Task: estimate the r²SCAN+D4 result for InS₃Si (P3̄1m).
Answer: calculated smallest direct gap 2.387 eV

Task: estimate the HSE result for CdMgSSe (P6₃mc).
Answer: calculated band gap 2.32 eV

Task: estimate the PET-OMAD-S (machine-learned potential) result for Ca6Mg2N (Fm-3m).
Answer: shear modulus (Hill average) 13.65 GPa, Young's modulus (Hill average) 34.67 GPa, elastic constant C11 34.78 GPa, elastic constant C12 20.33 GPa, elastic constant C44 20.86 GPa and Poisson's ratio (Hill average) 0.270

Task: estimate the HSE result for B₂BaRh₃ (P6/mmm) (-2% biaxial strain in the (0001) plane).
Answer: density of states within about 0.2 eV of the Fermi level 0.255 states/eV per atom, energy relative to the unstrained cell 15.63 meV/atom and mean in-plane stress, positive in tension -9.246 GPa

Q: What does vdW-DF2 give for Ca₂CuInP₂ (P6̄m2) (remark: doubtful: it relaxed to a cell whose proportions differ from the given one's by over 8%)?
A: The density of states within about 0.2 eV of the Fermi level is 0.441 states/eV per atom.

Q: What does GGA-PBEsol give for Co₆GaGe₄Zn (P6/mmm)?
A: The density of states within about 0.4 eV of the Fermi level is 0.873 states/eV per atom, the spin polarisation near the Fermi level is -10.79 % and the largest spin moment on one atom is 0.465 μB.

Task: estimate the r²SCAN result for wurtzite boron arsenide.
Answer: volume 13.7 Å³/atom
When BAs (F-43m) is measured, the volume is 13.63 Å³/atom (diffraction).

Q: What does GGA-PBEsol give for PbSiSn (Imm2) (on the lattice of SnGeSi) (remark: without LO-TO splitting)?
A: The highest zone-center phonon frequency is 502 cm-1.

Task: estimate the GGA-PBEsol result for TlInS (Cmcm) (-2.4% biaxial strain in the (001) plane).
Answer: volume 25.4 Å³/atom

Task: estimate the HSE result for chalcopyrite AgAlSe2 (I-42d) (+2% uniaxial strain along [001], other dimensions held) (remark: without LO-TO splitting).
Answer: highest zone-center phonon frequency 354 cm-1

Task: estimate the HSE result for YIn2ScN4 (Pm) (on the lattice of YIn2GaN4).
Answer: calculated band gap 2.14 eV

Task: estimate the HISS result for Cd5SnS4Te2 (P3m1).
Answer: volume 29.5 Å³/atom

Task: estimate the GGA-PBEsol result for MgSe₂Te₂Zn₃ (Cm).
Answer: transverse speed of sound in a polycrystal 2.044 km/s and elastic Debye temperature 229.6 K

Q: What does GGA-PBEsol give for ordered HgS₀.₅Te₀.₅ (P4̄m2) (+3% biaxial strain in the (001) plane) (remark: without LO-TO splitting)?
A: The highest zone-center phonon frequency is 202 cm-1.

Task: estimate the MACE-MPA-0 (machine-learned potential) result for D022 vanadium trialuminide (I4/mmm).
Answer: volume 14.2 Å³/atom

Q: What does SevenNet-0 (machine-learned potential) give for Al4AsTe3 (I4/mmm)?
A: The formation energy is -0.14 eV/atom.